Calculated properties

crystal, space group, case, functional, remark, result, expt.
Mo₇Ag, "C2/m, monoclinic", +1% biaxial strain in the (001) plane, PBEsol, -, a 5.483 Å; b 8.938 Å; lattice parameter c 5.421 Å; crystal density 10.35 g cm⁻³; average nearest-neighbour interatomic distance 2.675 Å; shortest bond length from Mo to its first coordination sphere 2.657 Å, -
YSc₄In₃N₈, "Pm, monoclinic", -, PBEsol, -, a 5.630 Å; b 3.257 Å; lattice parameter c 10.72 Å; crystal density 6.209 g cm⁻³; average nearest-neighbour interatomic distance 2.258 Å; angle between the a and c axes of the conventional cell 99.45 degrees, -
In5Ga3Te8, C2, -0.8% biaxial strain in the (100) plane, PBEsol, -, a 11.61 Å; b 6.905 Å; lattice parameter c 11.57 Å; crystal density 6.459 g cm⁻³; average nearest-neighbour interatomic distance 2.805 Å; shortest bond length from In to its first coordination sphere 2.801 Å, -
LaLuAl2O6, Imm2, -, PBEsol, -, a 5.282 Å; b 7.455 Å; lattice parameter c 5.287 Å; crystal density 7.399 g cm⁻³; average nearest-neighbour interatomic distance 1.973 Å, -
In2S3, R-3c, -, PBEsol, -, a 6.566 Å; lattice parameter c 17.58 Å; crystal density 4.946 g cm⁻³; average nearest-neighbour interatomic distance 2.554 Å; shortest bond length from S to its first coordination sphere 2.554 Å; first-shell S bond distance (max.) 2.691 Å, "a = 6.561, c = 17.57 Å (diffraction); In2S3 (β, I41/amd): density = 4.63 g/cm³ (300 K)"
Sc₂YN₃, "P3̄m1, trigonal", -, PBEsol, -, a 3.256 Å; lattice parameter c 7.974 Å; crystal density 5.008 g cm⁻³; average nearest-neighbour interatomic distance 2.287 Å; shortest bond length from Y to its first coordination sphere 2.366 Å; first-shell Y bond distance (max.) 2.366 Å, -
GeSi₂, "Imm2, orthorhombic", +0.8% biaxial strain in the (001) plane, PBEsol, -, a 3.928 Å; b 11.77 Å; lattice parameter c 5.462 Å; crystal density 3.389 g cm⁻³; average nearest-neighbour interatomic distance 2.375 Å; shortest bond length from Si to its first coordination sphere 2.358 Å, -
WRuO4, Cmmm, -1% biaxial strain in the (010) plane, PBE, -, a 6.749 Å; b 6.937 Å; lattice parameter c 2.802 Å; crystal density 8.833 g cm⁻³; average nearest-neighbour interatomic distance 1.968 Å; shortest bond length from O to its first coordination sphere 1.922 Å, -
ordered Ge₀.₂₅Si₀.₇₅, "P4̄m2, tetragonal", -, PBE, -, a 3.919 Å; lattice parameter c 5.541 Å; crystal density 3.062 g cm⁻³; average nearest-neighbour interatomic distance 2.390 Å, -
Al3As2Sb, Imm2, +2% uniaxial strain along [010], PBEsol, -, a 4.132 Å; b 12.64 Å; lattice parameter c 5.775 Å; crystal density 3.882 g cm⁻³; average nearest-neighbour interatomic distance 2.503 Å; shortest bond length from As to its first coordination sphere 2.476 Å, -
FeZn₂F₆, "P4₂/mnm, tetragonal", -, PBE+U, -, a 4.794 Å; lattice parameter c 9.710 Å, -
La₃Ni₄Si₄, "Immm, orthorhombic", -1% biaxial strain in the (001) plane, PBEsol, -, a 4.031 Å; b 4.103 Å; lattice parameter c 23.62 Å; crystal density 6.493 g cm⁻³; average nearest-neighbour interatomic distance 2.539 Å; shortest bond length from Ni to its first coordination sphere 2.324 Å, "La3Ni4Si4 (Immm): a = 4.13, b = 4.176, c = 23.578 Å (X-ray diffraction, on the paper's own axes)"
InGaNSb, "P3m1, trigonal", -0.5% biaxial strain in the (0001) plane, PBEsol, -, a 3.851 Å; lattice parameter c 6.630 Å; crystal density 6.246 g cm⁻³; average nearest-neighbour interatomic distance 2.180 Å; shortest bond length from N to its first coordination sphere 1.931 Å; first-shell N bond distance (max.) 1.931 Å, -
WPO₅, "Pnma, orthorhombic", +2% uniaxial strain along [010], PBEsol, -, a 11.19 Å; b 5.430 Å; lattice parameter c 6.575 Å; crystal density 4.903 g cm⁻³; average nearest-neighbour interatomic distance 1.627 Å; shortest bond length from O to its first coordination sphere 1.526 Å, "WPO5 (Pnma): a = 11.188, b = 5.228, c = 6.558 Å (single crystal, single-crystal X-ray diffraction at room temperature, on the paper's own axes)"
TiNbAlC, "P6̄m2, hexagonal", +1.6% biaxial strain in the (0001) plane, r2SCAN, -, a 3.118 Å; lattice parameter c 13.72 Å; crystal density 5.167 g cm⁻³; average nearest-neighbour interatomic distance 2.329 Å; shortest bond length from Nb to its first coordination sphere 2.205 Å; first-shell Nb bond distance (max.) 2.205 Å, -
ordered CdS₀.₂₅Se₀.₂₅Te₀.₅, "Pm, monoclinic", at 0.5 GPa, PBE, -, a 7.292 Å; b 4.451 Å; lattice parameter c 7.710 Å; crystal density 5.414 g cm⁻³; average nearest-neighbour interatomic distance 2.658 Å, -
LiCaAgAl, F-43m, at 5 GPa, PBEsol, -, a 6.562 Å; crystal density 4.276 g cm⁻³; average nearest-neighbour interatomic distance 2.841 Å; shortest bond length from Li to its first coordination sphere 2.841 Å; first-shell Li bond distance (max.) 2.841 Å; relative change in volume ΔV/V0 -8.419 %, -
Mn₂AlP₂, "Cmmm, orthorhombic", -, PBE, doubtful, a 3.734 Å; b 15.71 Å, -
BaSnHf2O6, P4/mmm, at 10 GPa, r2SCAN, -, a 4.068 Å; lattice parameter c 8.131 Å; crystal density 8.749 g cm⁻³; average nearest-neighbour interatomic distance 2.196 Å; avg. NN distance at the Sn site (12 neighbors) 2.866 Å, -
Na₂TlAlCl₆, "P4/mmm, tetragonal", -, PBEsol, -, a 5.390 Å; lattice parameter c 10.26 Å; crystal density 2.729 g cm⁻³; average nearest-neighbour interatomic distance 2.654 Å, -
TiMn2, P63/mmc, -, PBEsol, -, a 4.672 Å; lattice parameter c 7.720 Å; crystal density 7.179 g cm⁻³; average nearest-neighbour interatomic distance 2.440 Å, "a = 4.826, c = 7.924 Å (MgZn2 type (C14))"
Ca₂SrP₂O₈, "R3̄m, rhombohedral", -, r2SCAN, -, a 5.283 Å; lattice parameter c 19.05 Å; crystal density 3.870 g cm⁻³; average nearest-neighbour interatomic distance 1.737 Å; shortest bond length from O to its first coordination sphere 1.534 Å; first-shell O bond distance (max.) 1.542 Å, -
Li₅TiNAs₂, "P4/mmm, tetragonal", -, PBEsol, -, a 5.501 Å; lattice parameter c 3.982 Å; crystal density 3.396 g cm⁻³; average nearest-neighbour interatomic distance 2.192 Å, -
Ba₃ZrTi₂O₉, "P3̄m1, trigonal", -, PBEsol, -, a 5.726 Å; lattice parameter c 7.021 Å; crystal density 6.189 g cm⁻³; average nearest-neighbour interatomic distance 2.162 Å, -